First-principles data

## La3C2 [P-3m1]
r2SCAN+rVV10 results
volume: 25.4 Å³ per atom

## Y$_{0.375}$Gd$_{0.625}$NbO$_4$ [C2/c], random solid solution
r²SCAN results
volume: 12.6 Å³ per atom

## Zr$_3$Ge$_{0.25}$As$_{0.75}$ [P4$_2$/n], random solid solution
r²SCAN results
volume: 20.9 Å³ per atom

## La$_3$Nb$_{0.2}$Sb$_{0.8}$O$_7$ [Cmcm], random solid solution
r²SCAN results
volume: 15.0 Å³ per atom

## ZnSi$_{0.75}$Ge$_{0.25}$P$_2$ [I-42d], random solid solution
r²SCAN results
volume: 19.1 Å³ per atom

## Ni$_2$Ge$_{0.75}$Fe$_{0.25}$O$_4$ [Fd-3m], random solid solution
r2SCAN+U results
volume: 10.0 Å³ per atom

## bismuth nickel oxide [P-1]
r2SCAN+U results
volume: 11.8 Å³ per atom

## Mo$_{0.75}$Nb$_{0.25}$Pt [Pmma], random solid solution
r²SCAN results
volume: 15.4 Å³ per atom

## CdSi$_{0.9}$Sn$_{0.1}$As$_2$ [I-42d], random solid solution
r2SCAN+rVV10 results
volume: 24.1 Å³ per atom

## Sn$_{0.625}$V$_{0.375}$O$_2$ [P4$_2$/mnm], random solid solution
r2SCAN+U results
volume: 11.2 Å³ per atom

## Cu$_2$Cd$_{0.2}$Zn$_{0.8}$GeTe$_4$ [I-42m], random solid solution
r2SCAN+rVV10 results
volume: 27.0 Å³ per atom

## InSiO$_3$ [P-31m]
r²SCAN results
volume: 13.3 Å³ per atom

## C$_8$H$_7$CdFO$_6$ [P-1]
r2SCAN+rVV10 results
volume: 9.8 Å³ per atom
measured: volume 10.26 Å³/atom (294 K, diffraction)

## Ru$_{0.367}$Al$_{0.633}$P [F-43m], random solid solution
r²SCAN results
volume: 19.5 Å³ per atom

## Bi$_2$In$_4$S$_9$ [P2$_1$/m]
r2SCAN+rVV10 results
volume: 23.5 Å³ per atom
measured: volume 23.40 Å³/atom (diffraction)

## calcium pyrovanadate [P-1]
r²SCAN results
volume: 13.1 Å³ per atom

## ordered Cd$_{0.75}$Zn$_{0.25}$Te [P-43m]
r2SCAN+rVV10 results
volume: 32.9 Å³ per atom

## Sr2V0.25Cr0.75O4 [I4/mmm], random alloy
r2SCAN+U results
volume: 13.1 Å³ per atom

## Ce$_{0.514}$Zr$_{0.486}$O$_2$ [Fm-3m], random solid solution
r²SCAN results
volume: 12.4 Å³ per atom

## Hf0.75Zr0.25B2 [P6/mmm], random alloy
r²SCAN results
volume: 10.0 Å³ per atom

## Ti$_{0.062}$Cd$_{0.938}$S [P6$_3$mc], random solid solution
r2SCAN+rVV10 results
volume: 24.9 Å³ per atom

## Nb5SeTe3 [I4/m], random alloy
r²SCAN results
volume: 21.5 Å³ per atom

## CuAl0.633Sc0.367O2 [P63/mmc], random alloy
r²SCAN results
volume: 10.9 Å³ per atom

## Y0.75Sc0.25B2 [P6/mmm], random alloy
r²SCAN results
volume: 11.7 Å³ per atom